## Mn₂VO₆ (P2₁/c)
r2SCAN+U results
E_f: -2.1 eV atom⁻¹

## LiCo₃C (Pm3̄m)
DFT (r2SCAN) results
cell volume per atom: 11 Å³ per atom

## SrCaAgF5 (Pmmn)
DFT (r2SCAN) results
E_f: -3.4 eV atom⁻¹

## HoCCl₆ (P1̄)
r2SCAN+rVV10 results
theoretical density: 3.32 g/cc
signed distance to the hull of all other phases (positive above): 12 meV per atom

## SnNbF6 (P42/nmc)
r2SCAN+rVV10 results
theoretical density: 4.92 g/cc
signed distance to the hull of all other phases (positive above): 1 meV per atom
cohesive energy of the solid: 4.94 eV atom⁻¹

## Rb₇Mn₂I₁₁ (Cc)
r2SCAN+U+rVV10 results
remark: the magnetic order is undecided
largest atomic magnetic moment: 4.64 μB
magnetization: 0.00 T
energy by which FM order is favored over the best competing order: 0.0 meV per magnetic atom

## Er₃Ni₄Ge₄ (Immm), (121) surface plane, no spin
DFT (r2SCAN) results
surface energy: 1.3 J/m2

## Sr₃Al₅P (Cmcm)
DFT (r2SCAN) results
cell volume per atom: 27 Å³ per atom

## FeTiB₂O₆ (P1)
r2SCAN+U results
largest atomic magnetic moment: 3.47 μB
magnetization: 0.00 T
energy by which FM order is favored over the best competing order: -1 meV per magnetic atom

## Cu2PSe4 (I-42m)
r2SCAN+rVV10 results
E_f: -0.2 eV atom⁻¹

## Mg₇ZnCo₈N₈ (P4̄m2)
DFT (r2SCAN) results
shear modulus G: 40 GPa
Young's modulus of elasticity: 108 GPa

## LaMn₂ (P4/nmm)
r2SCAN+rVV10 results
largest atomic magnetic moment: 3.75 μB
magnetization: 0.10 T
magnitude of the spin polarisation P at the Fermi energy: 20 %
energy by which FM order is favored over the best competing order: -118 meV per magnetic atom

## MnInAl₂ (P4/nmm)
DFT (r2SCAN) results
cell volume per atom: 18 Å³ per atom

## CuPdO₂ (Pmna)
r2SCAN+U results
largest atomic magnetic moment: 0.64 μB
magnetization: 0.00 T
energy by which FM order is favored over the best competing order: -32 meV per magnetic atom

## LiCuFeNbO₅ (C2)
DFT (r2SCAN) results
magnetic moment per atom: 0.0 μB per atom

## ScSnSbS₅ (P2₁/m)
r2SCAN+rVV10 results
theoretical density: 3.93 g/cc
signed distance to the hull of all other phases (positive above): 31 meV per atom
cohesive energy of the solid: 4.19 eV atom⁻¹

## LiZr₁₀CoPd₁₀Pb₁₀ (C222)
DFT-PBEsol results
remark: the magnetic order is undecided
magnetic moment per atom: 0.0 μB per atom

## AlSi₅B₂₃ (P1)
derived from diffusion Monte Carlo on cohesion (with LDA's fixed nodes) and from the RPA on formation and cohesion (on r2SCAN's orbitals) results
RPA underestimate of E_coh: 0.37 eV atom⁻¹

## BaMgZrTe₄ (I4̄)
r2SCAN+rVV10 results
shear modulus G: 9 GPa
Young's modulus of elasticity: 24 GPa

## Ni₃GaAs₃ (Pm)
r2SCAN+rVV10 results
theoretical density: 7.38 g/cc
signed distance to the hull of all other phases (positive above): 51 meV per atom
cohesive energy of the solid: 4.15 eV atom⁻¹
electronic density of states at the Fermi level N(E_F): 0.42 per eV per atom

## Ta₃V (Pm)
DFT (r2SCAN) results
cell volume per atom: 17 Å³ per atom

## Ba₃RuP₃ (P1̄)
DFT (r2SCAN) results
cell volume per atom: 29 Å³ per atom

## Hg₂W₉O₂₇ (Cmc2₁), pH: 7
a Pourbaix diagram (r2SCAN, with tabulated energies of ions and oxides) results
thermodynamic driving force for aqueous decomposition at pH 7 and a potential of 1.23 V: 0.11 eV atom⁻¹
proportion of atoms other than O and H forming aqueous or gaseous species at 1.23 V and pH 7: 100 %
volume ratio of oxygen-containing solid products to the parent phase at pH 7 and 1.23 V: 0.0

## Ca₂MgZnAs₂Cl₂ (P2₁/m)
hybrid DFT (HSE06) results
theoretical band gap E_g: 2.0 eV